Q: What does DFT (r2SCAN) give for orthorhombic Al1 Au1 Mg1 (Pnma)?
A: The V/N is 18.0 Å³/atom.

Task: estimate the DFT (PBEsol) result for cubic Ca2 Cd1 In1 (Fm3̄m).
Answer: V/N 27.1 Å³/atom

Task: estimate the r²SCAN+rVV10 result for cubic Nb3 Pd1 V4 (Im3̄m).
Answer: V/N 15.2 Å³/atom

Q: What does DFT (r2SCAN) give for orthorhombic Cs1 Ga1 H4 (Imm2)?
A: The V/N is 20.7 Å³/atom.

Task: estimate the DFT (r2SCAN) result for Na2SrPb (P63/mmc).
Answer: V/N 35.7 Å³/atom

Q: What does DFT (r2SCAN) give for tetragonal Cu1 Ge2 Hf1 (P4/nmm)?
A: The V/N is 16.1 Å³/atom.

Q: What does r²SCAN+rVV10 give for CuInSiTe4 (I-4)?
A: The V/N is 30.0 Å³/atom.

Task: estimate the DFT (r2SCAN) result for TmHgPb (P-62m).
Answer: V/N 25.8 Å³/atom

Q: What does BEEF-vdW give for L12 YPt₃?
A: The V/N is 17.9 Å³/atom.
Experiment gives it a volume of 16.84 Å³/atom (diffraction).

Q: What does DFT (r2SCAN) give for triclinic F15 Hg8 O4 Sb3 (P1̄)?
A: The V/N is 18.4 Å³/atom.

Task: estimate the DFT (r2SCAN) result for tetragonal Ca1 Ga1 N1 (P4/nmm).
Answer: V/N 15.9 Å³/atom
Measurements on it find a volume of 16.05 Å³/atom (diffraction).

Q: What does DFT (r2SCAN) give for tetragonal Ba1 In3 Zn1 (I4mm)?
A: The V/N is 27.4 Å³/atom.

Task: estimate the DFT (r2SCAN) result for hexagonal Nb3 S6 Tl1 (P6̄2m).
Answer: V/N 23.9 Å³/atom

Q: What does DFT (r2SCAN) give for cubic Ba1 Rh4 Sn12 (Im3̄)?
A: The V/N is 24.9 Å³/atom.

Task: estimate the r²SCAN+rVV10 result for rhombohedral C2 Nb4 P1 S2 (R3m).
Answer: V/N 14.9 Å³/atom

Task: estimate the DFT (r2SCAN) result for cubic RbCaH₃ (rubidium calcium hydride) (Pm3̄m).
Answer: V/N 18.4 Å³/atom
Experimentally, it has a volume of 18.80 Å³/atom (diffraction).

Q: What does DFT (r2SCAN) give for hexagonal Ag4 Pd1 Sr1 (P6̄m2)?
A: The V/N is 20.9 Å³/atom.

Q: What does r²SCAN+U give for tetragonal Al1 Co1 La2 O6 (I4/m) (non-spin-polarized)?
A: The V/N is 10.9 Å³/atom.

Q: What does r²SCAN+rVV10 give for KBaP (Pnma)?
A: The V/N is 32.5 Å³/atom.

Q: What does r²SCAN+rVV10 give for orthorhombic I2 N2 Th1 Zr1 (Pmmn)?
A: The V/N is 25.4 Å³/atom.

Q: What does DFT (r2SCAN) give for triclinic Cr3 S2 Sc1 Se4 (P1̄)?
A: The V/N is 20.5 Å³/atom.

Task: estimate the DFT (r2SCAN) result for tetragonal Cs1 F4 Sc1 (P4/mmm).
Answer: V/N 18.7 Å³/atom

Q: What does DFT (r2SCAN) give for rhombohedral H3 Li1 O2 Sc2 (R3m)?
A: The V/N is 9.2 Å³/atom.

Q: What does DFT (PBEsol) give for orthorhombic Ba1 In2 (Imma)?
A: The V/N is 31.2 Å³/atom.